compound; symmetry; case; lab value; theory; atomic volume [Å3/atom]
V6Pd2CuAu; Amm2; -3% uniaxial strain along [001]; -; HSE06; 13.6
AuO2F6; P-1; at 1 GPa; AuO2F6 (P-1) at ambient pressure: volume 13.27 Å³/atom (diffraction); vdW-DF-C09; 12.1
hexagonal NbZn2; P6/mmm; -; NbZn2 (P63/mmc): volume 15.02 Å³/atom (diffraction); MS-PBEl; 15.2
ZnSn3O4; Pmm2; -; -; rVV10; 18.4